First-principles data

| crystal | symmetry | system | observed | theory | c44 [GPa] | ν (Hill average) | longitudinal sound velocity v_l (polycrystalline) [km/s] | polycrystalline transverse sound velocity [km/s] | Debye temperature from elastic constants [K] |
|---|---|---|---|---|---|---|---|---|---|
| LiAcFeH6 | P3m1 | - | - | PET-OMat-S (machine-learned potential) | 17.21 | 0.322 | 4.124 | 2.115 | 328.5 |
| alpha-CW2 | P-3m1 | - | CW2 (P-31m): Poisson's ratio = 0.286 (polycrystal); CW2 (phase not stated): Debye temperature = 330 K | SevenNet-0 (machine-learned potential) | 81.99 | 0.414 | 4.809 | 1.845 | 266.8 |
| W3CoNi4 | P4/mmm | - | - | PET-OMat-S (machine-learned potential) | 141.5 | 0.340 | 4.913 | 2.418 | 345.4 |
| Ba2SrRuO6 | R-3 | - | - | MACE-MPA-0 (machine-learned potential) | 22.65 | 0.425 | 4.499 | 1.628 | 217.8 |
| CdGa2GeAs4 | I-42m | on the lattice of CdGa2SnAs4 | - | PET-OMat-S+D3(BJ) (machine-learned potential) | 36.28 | 0.241 | 4.095 | 2.391 | 268.0 |
| ordered Mg0.6Hg0.2Zn0.2Se | R3m | - | - | PET-MAD-S 1.6 (machine-learned potential) | 15.93 | 0.338 | 3.959 | 1.957 | 220.0 |
| La4AuAg2In | R-3m | - | - | PET-MAD-S 1.6 (machine-learned potential) | 13.18 | 0.399 | 3.008 | 1.233 | 136.8 |
| Pb2Sn2MgS5 | R3m | - | - | MACE-MPA-0 (machine-learned potential) | 36.06 | 0.316 | 3.872 | 2.007 | 230.3 |